DFT results

[PBE0@PBE] HfSSe (P2/m): calculated VBM–CBM gap = 1.81 eV
[PBEsol] ordered InAs0.25Sb0.75 (Cm): calculated VBM–CBM gap = 0.00 eV
[B3PW91] ordered CuIn0.5Ga0.5O2 (P-3m1): calculated VBM–CBM gap = 1.79 eV
[GW (G₀W₀@PBEsol)] cubic germanium monotelluride (Fm-3m) (remark: doubtful: the gap is so narrow that the bands may be crossed or inverted): calculated VBM–CBM gap = 0.12 eV [observed: GeTe (amorphous): optical gap 0.7 eV (298 K, Tauc extrapolation, optical absorption)]
[PBEsol] Pb4SnSe5 (R-3m), +0.5% equibiaxial strain in (0001): calculated VBM–CBM gap = 0.00 eV
[vdW-DF-C09] ilmenite sodium niobium oxide, -2% uniaxial strain parallel to [11-20]: calculated VBM–CBM gap = 3.92 eV [observed: NaNbO3 (Pbcm): optical gap 3.5 eV (at an unstated temperature, by electron energy-loss spectroscopy, on a polycrystal)]
[r2SCAN+rVV10] AlNb2 (P6_3/mmc): calculated VBM–CBM gap = 0.00 eV [observed: AlNb2 (P42/mnm): band gap 0 eV (a metal, no gap)]
[RPBE] KPO3 (potassium metaphosphate) (R3m), at p = 2 GPa: calculated VBM–CBM gap = 3.25 eV
[PBEsol+U] ordered SrTi0.5Zr0.5O3 (I4/m): calculated VBM–CBM gap = 2.81 eV
[GW (G₀W₀@PBE)] LiCaP (P-62m), -1% equibiaxial strain in (0001): calculated VBM–CBM gap = 2.49 eV
[HSE03] In3SbSe6, two-dimensional structure, with the lattice vectors of Bi3SbSe6: calculated VBM–CBM gap = 0.88 eV
[PBE+D3(BJ)] TaPtSe4 (C2/m), at 2 GPa: calculated VBM–CBM gap = 0.00 eV
[HSE06] Mg3PAs (Cmme), -1.2% uniaxial strain along [001]: calculated VBM–CBM gap = 1.18 eV
[r2SCAN] Si2GeO6 (C222), +2% biaxial strain in (010), no Poisson relaxation: calculated VBM–CBM gap = 5.09 eV
[PBEsol] MoSe2 (molybdenum(IV) selenide), two-dimensional structure, under an in-plane biaxial strain of -1%: calculated VBM–CBM gap = 1.56 eV
[PBE0] zinc blende boron monophosphide (F-43m), +2.4% equibiaxial strain in (110): calculated VBM–CBM gap = 2.46 eV [observed: unstrained BP (F-43m): band gap 2.1 eV]